Mo1 S3 Se1 W1 in P3m1, no. 156, +3% uniaxial strain parallel to [1-100] by PET-OMat-S+D3(BJ) (machine-learned potential) => average volume per atom 18.4 Å3/atom
Mg1 Zn1 in P-6m2, no. 187, -0.75% (0001) biaxial strain by PET-MAD-S 1.6 (machine-learned potential) => energy relative to the unstrained structure 0.669 meV per atom, average in-plane stress (σ_xx + σ_yy)/2 (tensile > 0) -0.802 GPa
Fe1 La2 O6 Ti1 in P4/mmm, no. 123, under 5 GPa by DFT (r2SCAN) (remark: doubtful) => net spin moment 0.28 μB per atom
yttrium niobate in P2₁/c, no. 14, +1.2% uniaxial strain parallel to [001] by DFT (PBE) => average volume per atom 13.4 Å3/atom; vs experimental value: unstrained YNbO4 (C2/c): volume 12.22 Å³/atom (diffraction)
Ni2 Pd1 Pt1 in I4/mmm, no. 139 by DFT (PBE) => ρ 13.08 g/cm3, avg. NN distance r_NN 2.635 Å, length of lattice vector a 3.838 Å, length of lattice vector c 7.222 Å, mean distance between the nickel site and the 12 closest atoms 2.661 Å
P4 Te1 Ti2 in P-6m2, no. 187, in the unit cell of Ti₂P₄Se by DFT (PBE) => avg. NN distance r_NN 2.364 Å, mean distance between the tellurium site and the 3 closest atoms 2.461 Å
FeCo3B4 in Pm by PET-OMat-S (machine-learned potential) => enthalpy of formation -0.37 eV/atom
copper gallium sulfide in Amm2, no. 38 by LAK (remark: doubtful: it includes the strain energy of another functional's geometry) => configurational energy (I-42d ordering taken as zero) 107.7 meV per atom
Sn3SiO8 in Pmmm, Pmmm order with 0% unlike pairs by MACE-MPA-0+D3(BJ) (machine-learned potential) => average volume per atom 11.3 Å3/atom
Mo3 S8 Sn1 in Imm2, no. 44, +2.25% (010) biaxial strain by PBE+D3(BJ) => length of lattice vector a 3.300 Å, cell parameter along the b axis 23.57 Å, length of lattice vector c 5.927 Å, ρ 4.777 g/cm3, avg. NN distance r_NN 2.439 Å, shortest bond length from S to its first coordination sphere 2.405 Å
Cr2 Li4 O5 in Fddd, no. 70 by DFT (r2SCAN) => net spin moment 0.00 μB per atom
InGa2N3 in Cm, -2% biaxial strain in the (100) plane by GFN1-xTB (tight binding) => energy relative to the unstrained structure 6.645 meV per atom, average in-plane stress (σ_xx + σ_yy)/2 (tensile > 0) -3.866 GPa
Cd1 O4 Sn1 Zn1 in Pmma, no. 51 by DFT (PBE) => enthalpy of formation -1.39 eV/atom
O6 Si2 Ti1 in C2, no. 5 by DFT (PBEsol) => computed minimum direct band gap 4.393 eV
Ga1 P2 Rb3 in C2/c, no. 15 by PBE0@PBE => computed bandgap energy 2.40 eV
Ta2VC3 in P-3m1, -2.4% uniaxial strain along [0001], other dimensions held by DFT (PBE) => avg. NN distance r_NN 2.160 Å, shortest bond length from Ta to its first coordination sphere 2.182 Å, largest Ta–ligand distance in the first coordination shell 2.222 Å
Mo2 S2 Se1 Te1 in P3m1, no. 156, -1.5% (0001) biaxial strain by GW (G₀W₀@LDA) (remark: doubtful) => computed minimum direct band gap 1.560 eV
Cu2 O4 Pb1 Zn1 in P-3m1, no. 164 by revTPSS => net spin moment 0.10 μB per atom
tin dioxide in P4₂/nmc, no. 137 by LAK => average volume per atom 11.7 Å3/atom; vs experimental value: SnO2 (P42/mnm): volume 11.92 Å³/atom (diffraction)
Ba2Hf2P3Cl3 in P-6m2 by DFT (PBEsol) => average volume per atom 23.9 Å3/atom
zinc blende lithium chloride by rev-vdW-DF2 => computed minimum direct band gap 5.890 eV; vs experimental value: LiCl (NaCl structure, Fm-3m): band gap 9.4 eV
Co1 F8 Mg3 in Cmmm, no. 65, ε_biax = +2% in the (100) plane, all other strains zero by DFT (PBEsol) (remark: doubtful) => energy relative to the unstrained structure 6.073 meV per atom
rhombohedral germanium telluride, under 3 GPa by DFT (LDA) (remark: without LO-TO splitting) => highest Γ-point phonon frequency 129 cm⁻¹; vs experimental value: GeTe (rhombohedral ferroelectric, R3m) at ambient pressure: highest zone-centre phonon 127 cm⁻¹ (Raman scattering)
S1 Se3 V1 W1 in P3m1, no. 156, +2% (0001) biaxial strain by PBE+D3(BJ) => density of states N(E) averaged over approximately E_F ± 0.2 eV 0.202 states/eV per atom, spin polarization ratio near the Fermi energy -42.49 %, maximum local spin moment 0.856 μ_B, energy relative to the unstrained structure 9.630 meV per atom, average in-plane stress (σ_xx + σ_yy)/2 (tensile > 0) 4.151 GPa